Hf3Zr2VN6 (P3m1), +2% biaxial strain in the (0001) plane / MACE-MPA-0 (machine-learned potential) / volume: 11.7 Å³/atom
Ba2LaAcO4Br2 (Amm2) / r2SCAN+rVV10 / volume: 24.2 Å³/atom
InSbSe$_3$ (#36) / HSE06+D3 / volume: 26.9 Å³/atom
In2HfBr2I4 (C2/m), -1.5% biaxial strain in the (100) plane / HSE06 / volume: 39.5 Å³/atom
KBiSSe (#160), R3m order with 33% unlike pairs / PBEsol / volume: 28.1 Å³/atom
NiZnC$_4$N$_4$ (#132), at 3 GPa / r²SCAN / volume: 16.1 Å³/atom
CdLa2MnO6 (R-3) / r²SCAN / volume: 12.9 Å³/atom
NiAg2Mn2O6 (R3), at 6 GPa / r²SCAN / volume: 10.9 Å³/atom
HfTeSe$_4$ (#12) / PET-MAD-S 1.6+D3(BJ) (machine-learned potential) / volume: 26.6 Å³/atom
Ba$_4$Zr$_3$O$_{10}$ (#139), at 8 GPa / rigid-ion Morse (force field) / volume: 15.0 Å³/atom
Nb2O5 (Pmma), +1% biaxial strain in the (001) plane / r²SCAN / volume: 12.7 Å³/atom [measured: unstrained Nb2O5 (C2/c): volume 11.91 Å³/atom (diffraction)]
Co6Al (R-3) / SevenNet-l3i5 (machine-learned potential) / volume: 11.4 Å³/atom
W$_2$VCr$_2$N$_5$ (#160) / PBEsol (remark: doubtful) / volume: 9.1 Å³/atom
HfMo$_3$Ti$_2$N$_6$ (#156) / MACE-MPA-0 (machine-learned potential) / volume: 10.3 Å³/atom
Sc2InGa2N5 (R3m) / PBEsol / volume: 10.8 Å³/atom
Y$_2$Sc$_2$O (#123), at 8 GPa / MACE-MPA-0 (machine-learned potential) / volume: 20.1 Å³/atom
SiSn (#115) / MS-B86bl / volume: 27.3 Å³/atom
foordite SnNb$_2$O$_6$, +3% biaxial strain in the (001) plane / PBEsol / volume: 13.3 Å³/atom [measured: unstrained SnNb2O6 (C2/c): volume 12.87 Å³/atom (diffraction)]
CsCl-type SnTe, at 8 GPa / r²SCAN / volume: 25.6 Å³/atom [measured: SnTe (Fm-3m) at ambient pressure: volume 31.55 Å³/atom (diffraction)]
ZnCdTe$_2$ (#115), -1.5% uniaxial strain along [110] / PBEsol / volume: 30.9 Å³/atom
Ba$_3$Fe$_2$SnO$_9$ (#164) / r²SCAN / volume: 12.9 Å³/atom
ZnTe (P63mc), started as P63mc (form 1) / r²SCAN / volume: 28.6 Å³/atom [measured: ZnTe (F-43m): volume 28.08 Å³/atom (diffraction)]
Pb$_2$SnSTe$_2$ (#139), at 4.5 GPa / PET-OMat-S (machine-learned potential) / volume: 29.5 Å³/atom
Mo$_3$VSe$_3$Te$_5$ (#156), at 3 GPa / r2SCAN+rVV10 / volume: 22.4 Å³/atom
WAlO$_4$ (#65), +0.75% biaxial strain in the (001) plane / r2SCAN-L / volume: 10.1 Å³/atom [measured: unstrained WAlO4 (C2/m): volume 9.78 Å³/atom (diffraction)]
BaPb$_5$O$_6$ (#12) / HSE06 / volume: 19.3 Å³/atom
CoPtNi$_6$Si$_8$ (#6), -1% biaxial strain in the (001) plane / GFN1-xTB (tight binding) (remark: doubtful: it relaxed to a cell whose proportions differ from the given one's by over 8%) / volume: 13.8 Å³/atom
GeFe$_2$O$_4$ (#227), -1% biaxial strain in the (111) plane / PBEsol / volume: 10.3 Å³/atom [measured: unstrained GeFe2O4 (Fd-3m): volume 10.63 Å³/atom (diffraction)]
Ag5Cu3 (I4mm) / PBEsol / volume: 14.7 Å³/atom
Nb5MoPt4 (P4/mmm) / PBEsol / volume: 16.4 Å³/atom
Sc$_2$Ru$_3$Co (#166), +1% uniaxial strain along [0001] / PET-OMat-S (machine-learned potential) / volume: 15.7 Å³/atom
PtPdSi$_2$ (#11), -1% biaxial strain in the (100) plane / MACE-MPA-0 (machine-learned potential) / volume: 14.8 Å³/atom